Simulation summary

Formula  Symmetry  System  experiment  Method  Remark  Result
Ga₃Al₂BAs₆  P1, No. 1  substitutional cadmium impurity at the aluminum site (site 1 of 2), substituted fraction x = 1/4  -  DFT-PBEsol  -  substitution energy E_sub 1.38 eV
intermetallic LaIr₂Ga₂  P4/nmm, No. 129  -  -  DFT-PBEsol  -  average DOS within approximately ±0.2 eV of the Fermi level 0.471 states/eV per atom
MgGa2Al2  I4/mmm  (100) surface, 4.1 Å film  -  DFT-PBEsol  doubtful  average DOS within approximately ±0.2 eV of the Fermi level 0.430 states/eV per atom
SrYSb (strontium yttrium antimonide)  I4/mmm, No. 139  (100)-oriented surface, 9.5 Å thick layer  -  DFT (LDA)  -  average DOS within approximately ±0.2 eV of the Fermi level 1.050 states/eV per atom
PdPtSb₂ (palladium platinum antimonide)  P3̄m1, No. 164  substitutional silicon impurity at the antimony site, substituted fraction x = 1/18  -  DFT-r2SCAN  -  average DOS within approximately ±0.4 eV of the Fermi level 0.432 states/eV per atom
SnSi2Ge3  Cmc21  -  -  SevenNet-0 (machine-learned potential)  without LO-TO splitting  highest optical phonon frequency at Γ 335 1/cm
wurtzite MgSe  -  substitutional germanium impurity at the selenium site, substituted fraction x = 1/24  -  WC  doubtful: it includes the strain energy of another functional's geometry  substitution energy E_sub 4.91 eV
CoTcCl6  P-31m  neutral Tc interstitial, 24-atom cell  -  r2SCAN+rVV10  -  maximum local spin moment 2.507 Bohr magnetons
HgTl  Pm-3m  (110) surface, 5.3 Å film  -  DFT-HSE06  doubtful: it includes the strain energy of another functional's geometry  surface energy 0.26 J m-2
ZrTaNbMoS₈  Pmm2, No. 25  -  -  PBEsol+DMFT  -  largest screened d-shell local moment in the paramagnetic phase 0.348 Bohr magnetons; instantaneous d-shell moment (maximum over sites) 1.762 Bohr magnetons; quasi-particle mass in units of the bare band mass 1.161
Ga₃AlN₂P₂  Amm2, No. 38  -  -  DFT-r2SCAN  -  calculated energy of the lowest unoccupied state relative to the highest occupied state 0.018 eV
Ba₂HfO₄ (barium hafnium oxide)  I4/mmm, No. 139  (001)-oriented surface, 6.7 Å thick layer  -  revTPSS  -  conduction band minimum below the vacuum level 0.85 eV
Au₄GeSb₃  Pm3̄m, No. 221  neutral antisite germanium on the gold sublattice (next to 6 Sb), 32-atom simulation cell, with respect to the elemental phases  -  DFT-PBEsol  doubtful  formation enthalpy 0.21 eV
intermetallic UHg₂(101̄0)  P6/mmm, No. 191  8.8 Å thick layer  -  DFT (LDA)  -  WF 4.76 eV
V3CoNi2  P4/mmm  -  -  DFT-r2SCAN  -  a 2.518 angstrom; c 10.91 angstrom; density ρ 7.905 g cm⁻³; average distance from each atom to its closest neighbor 2.507 angstrom; minimum distance between any two atoms 2.495 angstrom
Mg2Cd3Hg3Se2Te6  P1  -  -  DFT-r2SCAN  -  formation energy per atom -0.56 eV atom⁻¹
Ag₃BiSe₄ (silver bismuth selenide)  I4̄2m, No. 121  substitutional sodium impurity at the silver site (site 1 of 2), substituted fraction x = 1/12  -  DFT-PBEsol  -  substitution energy E_sub -1.26 eV
CoAsS  P2₁3, No. 198  -  CoAsS (Pca21): volume = 14.49 Å³/atom (diffraction)  MACE-MPA-0 (machine-learned potential)  -  atomic volume 14.7 Å³ per atom
intermetallic Nb₆Ru₇(101̄1)  R3̄m, No. 166  13.1 Å thick layer  -  r2SCAN+SOC  -  average DOS within approximately ±0.2 eV of the Fermi level 0.937 states/eV per atom
intermetallic RuNi₂Cu₂(112̄0)  R3̄m, No. 166  8.9 Å thick layer  -  PET-OMat-S (machine-learned potential)  -  surface energy 2.14 J m-2
Ti3AgS6  P-31c  -  -  BEEF-vdW  -  average DOS within approximately ±0.4 eV of the Fermi level 0.488 states/eV per atom
CoPdZrSi₂ (cobalt palladium zirconium silicide)  F222, No. 22  -  -  DFT-HSE06  -  transverse sound velocity v_t of the polycrystalline aggregate 3.713 km s⁻¹; θ_D from elastic constants 506.8 K
infinite-layer SrCuO₂  -  -  -  PBEsol+DMFT  -  largest screened d-shell local moment in the paramagnetic phase 0.163 Bohr magnetons; instantaneous d-shell moment (maximum over sites) 0.750 Bohr magnetons
ScAu3  Pmmn  (100) surface, 7.2 Å film  -  DFT-HSE06  doubtful  WF 4.40 eV